First-principles data

PBEsol gives Mo$_6$CuPt in Pm-3 a polycrystalline shear modulus in the Voigt-Reuss-Hill approximation of 111.0 GPa, an aggregate Young's modulus Y (VRH) of 293.5 GPa, an excess enthalpy over a mechanical mixture of Pm-3n Mo$_3$Pt and Pm-3n Mo$_3$Cu of -9.569 meV atom⁻¹, a Poisson's ratio from the Hill-averaged bulk and shear moduli of 0.323, a longitudinal wave speed c$_L$ in a polycrystal of 6.008 km s⁻¹ and an isotropic aggregate V$_S$ of 3.075 km s⁻¹. HISS gives a (100)-oriented AgCu$_6$ surface in Immm (5.3 Å thin film) a near-Fermi-level density of states (DOS, window half-width ≈ 0.2 eV) of 0.272 states/eV per atom. HSE06+D3(BJ) predicts that a Hf$_{\mathrm{Pt}}^{×}$ center (site 2 of 2) in HfTiPt$_2$Se$_8$ in C2 (36-atom supercell, referenced to the pure elements) (remark: doubtful: it includes the strain energy of another functional's geometry) has a defect formation enthalpy ΔH$_f$ of -3.40 eV. r2SCAN gives a (100)-oriented Ti$_3$SnC surface in P4/mbm (11.8 Å thin film) an average nearest-neighbor distance of 2.216 Å, a height difference between the highest and lowest nuclei in the film of 11.20 Å and a shortest interatomic distance d$_{min}$ of 1.903 Å. r2SCAN predicts that a neutral Ga-on-Al antisite in Sr5Ga2Al3Sn in P-6m2 (33-atom cell) has an average outward displacement of the defect's nearest neighbors of 0.004 Å and a largest atomic shift in the host crystal of 0.021 Å. PBEsol predicts that a B$_{\mathrm{Al}}$ center in NiAs-type AlP in P6$_3$/mmc (1/18 substitution) has a near-Fermi-level density of states (DOS, window half-width ≈ 0.4 eV) of 0.202 states/eV per atom. PBEsol+D3 gives In$_{12}$Ga$_{12}$PN$_{19}$As$_4$ in P3m1 a calculated occupied-unoccupied gap of 0.000 eV. HSE06 predicts that a Te$_{\mathrm{S}}$ center in Li$_2$BaSiSSe$_3$ in Cm (1/8 substitution) has an a-axis lattice constant of 8.362 Å, a b lattice parameter of 9.759 Å, a c-axis lattice parameter of 6.352 Å, a mean shortest interatomic distance from the doping site of 2.462 Å and a lattice volume change on a per-atom basis of 1.172 %. Measurements on ZnS (P63mc) find a = 3.81, c = 12.45 Å (4H). r2SCAN gives 4H-ZnS in P6$_3$mc an a-axis lattice constant of 3.809 Å and a c-axis lattice parameter of 12.47 Å. r2SCAN predicts that a C$_{\mathrm{i}}^{×}$ center in Hf$_3$NbAl$_2$C$_2$ in P3m1 (calculated in a cell of 32 atoms) has a near-Fermi-level density of states (DOS, window half-width ≈ 0.4 eV) of 0.346 states/eV per atom. PBEsol predicts that MgCoB in P4/nmm has a lowest q = 0 optical phonon frequency ν$_{opt}$ (minus sign if imaginary) of 203.8 1/cm. r2SCAN gives the (100) surface of Sc4Ge2O in I4/mmm (8.3 Å film) a near-Fermi-level density of states (DOS, window half-width ≈ 0.2 eV) of 0.943 states/eV per atom. PBEsol gives a Mn$_{\mathrm{Co}}^{×}$ center in MnCoB$_2$ in Pmc2$_1$ (calculated in a cell of 32 atoms) a near-Fermi-level density of states (DOS, window half-width ≈ 0.4 eV) of 0.683 states/eV per atom, a spin polarisation of the electronic states near the Fermi level of -21.80 %, a total spin magnetic moment of the cell of 17 μ_B and a maximum local spin moment of 1.767 μ_B. Experimentally, BaBr2 (Pnma) has a volume of 33.90 Å³/atom (diffraction). PBEsol predicts that hexagonal BaBr2 in P-62m has an average volume per atom of 32.9 A^3/atom. PBEsol predicts that a V$_{\mathrm{Mg}}^{×}$ center (next to 2 Mg and 6 Zn) in Mg$_4$Zn$_3$ in R-3 (calculated in a cell of 28 atoms) has a near-Fermi-level density of states (DOS, window half-width ≈ 0.4 eV) of 0.317 states/eV per atom. PBEsol predicts that a C$_{\mathrm{i}}^{×}$ center in TaNb$_2$SiC$_4$ in P3m1 (32-atom supercell, referenced to the pure elements) has a defect formation enthalpy ΔH$_f$ of 1.47 eV. HISS gives a neutral Ag interstitial in AgSnBi in R-3m (24-atom cell) a near-Fermi-level density of states (DOS, window half-width ≈ 0.4 eV) of 0.228 states/eV per atom. r2SCAN predicts that a neutral Pt-on-Cu antisite (next to 4 Au, 6 Cu and 2 Pt) in Pt2Au2Cu3 in P-1 (28-atom cell, from the pure elements) has a defect formation enthalpy ΔH$_f$ of 0.13 eV. HSE03 gives the (100) surface of InAl2As2Sb in I-4m2 (8.5 Å film) a calculated energy band gap of 1.30 eV. PBEsol predicts that Cr$_3$Pd in Pm-3n has an average volume per atom of 12.1 A^3/atom. r2SCAN predicts that Zr$_6$IrSe$_2$ in P-62m has an average volume per atom of 20.0 A^3/atom. MACE-MPA-0 (machine-learned potential) predicts that a neutral Sn interstitial in AgCuIn2Sn2S8 in Imm2 (28-atom cell, from the pure elements) has a defect formation enthalpy ΔH$_f$ of 0.98 eV. PBEsol gives a (010)-oriented Cu$_2$CdGeS$_3$Te surface in Cm (11.9 Å thin film) an ionization energy of 5.40 eV. HSE06 predicts that a (10-10)-oriented Ba$_2$Al surface in P-62m (22.7 Å thin film) has a vacuum work function of 2.03 eV.